Calculations on Sc2GeSiO7 [#8] with DFT-r2SCAN yield a calculated band gap of 5.1 eV.
With HSE06@PBE, we obtain for the (010) facet of AlB3N3P [#8] (film 4.2 angstroms in thickness) a calculated band gap of 1.5 eV.
With DFT-PBE, we obtain for strontium hexaboride [#221] a calculated band gap of 0.0 eV. Experiment gives SrB6 (Pm-3m) a band gap of 1.15 eV (cubic hexaboride, single crystal, ARPES).
Calculations on a freestanding sheet of Ga2SbAs [#99] (thickness of 3 layers) with PBEsol+D3 yield a calculated band gap of 0.0 eV. Measurements on bulk GaAs0.5Sb0.5 (alloy, F-43m) find a band gap of 0.81 eV.